PBEsol run on Co3OsAl4 (Im-3m) finished: atomic volume = 12 Å3/atom
r²SCAN run on AlB2-type ScB2 (P6/mmm) (remark: without LO-TO splitting) finished: ω_max(Γ) = 762 cm⁻¹
LDA run on Sr4S3O (Pm-3m) finished: ΔHf = -2.5 eV per atom
PBEsol run on NbZr2TiN4 (P4/mmm) finished: volumetric mass density = 7.213 g/cm3, mean nearest-neighbor separation = 2.218 Å, lattice parameter a = 4.436 Å, unit cell dimension c = 4.436 Å, average nearest-neighbor distance at the 6-coordinate Nb site = 2.218 Å
RPBE run on wurtzite boron monophosphide finished: atomic volume = 12 Å3/atom [observed: BP (F-43m): volume = 11.68 Å³/atom (diffraction)]
rev-vdW-DF2 run on Pd2In3 (P-3m1) finished: atomic volume = 21 Å3/atom
PBEsol on HSE06 bands + SOC run on aluminium antimonide finished: spherically averaged electron mobility μn (300 K) = 343.0 cm²/Vs, average electron mobility in the strained plane at 300 K = 343.0 cm²/Vs, mobility of electrons along the normal to the strained plane at T = 300 K = 343.0 cm²/Vs, isotropically averaged hole mobility (T = 300 K) = 465.0 cm²/Vs, mean in-plane hole mobility at 300 K (plane of strain) = 465.0 cm²/Vs, out-of-plane hole mobility at 300 K (normal to the strain plane) = 465.0 cm²/Vs [observed: electron mobility = 200 cm²/(V s) (cubic, 300 K), hole mobility = 420 cm²/(V s) (ZnS type)]
PBE run on Nb3In (Pm-3n) finished: density of states within about 0.2 eV of the Fermi energy = 1.611 states/eV per atom